[rigid-ion Morse (force field)] SnSiO4 in I41md, -0.5% uniaxial strain along [001]: energy relative to the unstrained cell = 0.360 meV/atom, uniaxial stress, positive in tension = -2.279 GPa
[PET-OMAD-S (machine-learned potential)] AlCu₇ in P2/m, no. 10: volume = 11.7 Å³ per atom
[PBE] LaScO₃ (lanthanum scandate) in P3m1, no. 156: hole mass (harmonic mean over directions) = 1.905 m_e
[PBEsol] Cs2PdF6 in Fm-3m: mean electron effective mass = 3.13 electron masses
[TPSS] Ni₃Co₃Mg₂C₂ in Pmmm, no. 47: calculated band gap = 0.00 eV
[GFN1-xTB (tight binding)] AlGaP₂ in P4̄m2, no. 115, +0.75% uniaxial strain parallel to [001]: volume = 22.0 Å³ per atom
[MACE-MPA-0 (machine-learned potential)] AlMo₄Se₈ in F4̄3m, no. 216: lowest optical phonon at the zone centre (negative if imaginary) = 48.53 cm⁻¹
[PBE] WHfO₅ in Pmn2₁, no. 31, -2% isotropic strain within the (010) plane: volume = 14.1 Å³ per atom
[RPBE] Sn₂LaNaO₆ in I4̄2m, no. 121 (remark: doubtful: it includes the strain energy of another functional's geometry): formation energy = -1.89 eV per atom
[PBE] SnSSe, atomically thin sheet: mean distance to the nearest neighbour = 2.650 Å, height between the outermost atoms = 3.257 Å, lattice constant a = 3.788 Å, lattice constant b = 6.543 Å, mean distance from the Sn site to its 6 nearest neighbours = 2.672 Å
[vdW-DF-cx] YAlO₃ in P3m1, no. 156: volume = 11.7 Å³ per atom [measured: YAlO3 (P63/mmc): volume = 12.34 Å³/atom (diffraction)]
[r2SCAN] hexagonal Laves phase Ru₂Sc, under biaxial strain of +2.25% in the (101̄0) plane, other dimensions fixed: density of states within about 0.4 eV of the Fermi level = 0.997 states/eV per atom, energy relative to the unstrained cell = 20.17 meV/atom, mean in-plane stress, positive in tension = 8.744 GPa
[PBEsol] MgZn6O7 in C2/m: mean electron effective mass = 0.20 electron masses
[PBE] ZnHg₂Cd₂Te₅ in R3m, no. 160, +1.5% isotropic strain within the (0001) plane: volume = 35.8 Å³ per atom
[vdW-DF-C09] L10 PtPd in P4/mmm, -0.5% biaxial strain in the (001) plane: density of states within about 0.2 eV of the Fermi level = 1.803 states/eV per atom, energy relative to the unstrained cell = 0.669 meV/atom, mean in-plane stress, positive in tension = -1.288 GPa
[HSE06@PBE] Ga₄SeS₃ in P3m1, no. 156, -1.6% isotropic strain within the (0001) plane: calculated smallest direct gap = 2.571 eV
[WC] zinc-blende ZnS in F-43m (remark: doubtful: the k-mesh, or the interpolation on it, may be too coarse): formation energy = -0.83 eV per atom [measured: formation enthalpy = -205.98 kJ/mol (sphalerite, 298.15 K)]
[PBEsol] AlInN₂ in I4̄2d, no. 122, +2.4% isotropic strain within the (001) plane: strain normal to the (001) plane = -3.124 %
[LAK] AgLiCO₃ in Cc, no. 9 (remark: doubtful: it includes the strain energy of another functional's geometry): formation energy = -1.52 eV per atom
[PBE] TaLuLa₂O₇ in Cmmm, no. 65: calculated band gap = 3.06 eV
[r2SCAN] HgTe (mercury telluride) in P3₂21, no. 154, under biaxial strain of +2% in the (0001) plane, other dimensions fixed (remark: without LO-TO splitting): highest zone-center phonon frequency = 181 cm⁻¹ [measured: HgTe (zinc blende, F-43m): highest zone-centre phonon = 116 cm⁻¹ (film, 1.5 K, resonant Raman scattering)]
[PBE] CdMgSTe in R3m, no. 160, +0.5% isotropic strain within the (112̄0) plane: strain normal to the (11-20) plane = -0.416 %
[PBEsol] AlTaO4 in P-4m2, at 3 GPa: lattice constant a = 3.374 Å, lattice constant c = 5.069 Å, density = 7.823 g/cm³, mean distance to the nearest neighbour = 1.906 Å, mean distance from the Al site to its 4 nearest neighbours = 1.905 Å [measured: AlTaO4 (alumotantite, Pbcn) at ambient pressure: density = 7.47 g/cm³]
[PBEsol] HfVCN in P4/mmm, no. 123: formation energy = -1.01 eV per atom
[PBEsol] tetragonal ZnNi, -1.5% uniaxial strain parallel to [100]: density of states within about 0.2 eV of the Fermi level = 0.307 states/eV per atom, energy relative to the unstrained cell = 1.234 meV/atom, uniaxial stress, positive in tension = -2.139 GPa
[WC] antifluorite potassium telluride, +6.75% [001]/[110] shear strain: mean electron effective mass = 0.29 electron masses
[r2SCAN] ReWNbS₆, atomically thin sheet, +1.2% in-plane biaxial strain: mean distance to the nearest neighbour = 2.413 Å, height between the outermost atoms = 3.160 Å, shortest distance from S to its first shell of neighbours = 2.387 Å, longest distance from S to its first shell of neighbours = 2.463 Å
[PBEsol] CoCrF₂Cl₂ in Cmmm, no. 65: net magnetic moment = 0.17 μB per atom
[PBEsol] GaRhLi₂ in F4̄3m, no. 216, +1.5% isotropic strain within the (001) plane (remark: doubtful): energy relative to the unstrained cell = 1.877 meV/atom
[r2SCAN] Cs2RbYF6 in Fm-3m: volume = 22.4 Å³ per atom [measured: volume = 22.29 Å³/atom (diffraction)]
[LDA] CsCl in Pm-3m, -3% biaxial strain in the (110) plane (remark: without LO-TO splitting): highest zone-center phonon frequency = 144 cm⁻¹ [measured: CsCl (Pm-3m): highest zone-centre phonon = 101 cm⁻¹ (film, far-infrared transmission)]
[Vashishta (force field)] α-quartz SiO2 in P3121, -3% biaxial strain in the (0001) plane, other dimensions held: energy relative to the unstrained cell = 6.635 meV/atom, mean in-plane stress, positive in tension = -3.012 GPa